Calculated properties

Compound, Space group, System, experiment, Functional, Result
CdZn4S3Se2, I-4m2, -, -, r²SCAN, volume per atom 22 Å^3/atom
AuTeSe, P2/c, "neutral Au vacancy (4-fold site), 24-atom cell", -, GGA-PBEsol, DOS within ~0.4 eV of EF 0.440 states/eV per atom
TaMo7N8, Cm, -, -, GGA-PBEsol, DOS within ~0.4 eV of EF 0.424 states/eV per atom
ZrSe2, R-3m, "sheet, 3 layers", "ZrSe2 (P-3m1): electron affinity 5.02 eV ((001) face, photoemission threshold minus known band gap)", rVV10, EA 5.4 eV
Rb2CdGe, Cmcm, "tin substitutional on germanium, 1-in-8 replacement", -, r²SCAN, calculated widest band gap in the vicinity of the Fermi level 0.351 eV; calculated E_gap (HOMO-LUMO) 0.351 eV
half-Heusler ZrPdGe, F-43m, "Ni substituting for Pd, 1 in 16", -, evGW0@r²SCAN, calculated widest band gap in the vicinity of the Fermi level 1.035 eV; calculated E_gap (HOMO-LUMO) 1.035 eV
MgAl4O7, C2/c, -, -, DFT-LDA, calculated widest band gap in the vicinity of the Fermi level 4.226 eV; calculated E_gap (HOMO-LUMO) 4.226 eV
CuI3, P-1, "neutral iodine-on-copper antisite, 32-atom supercell", -, r²SCAN, DOS within ~0.4 eV of EF 0.492 states/eV per atom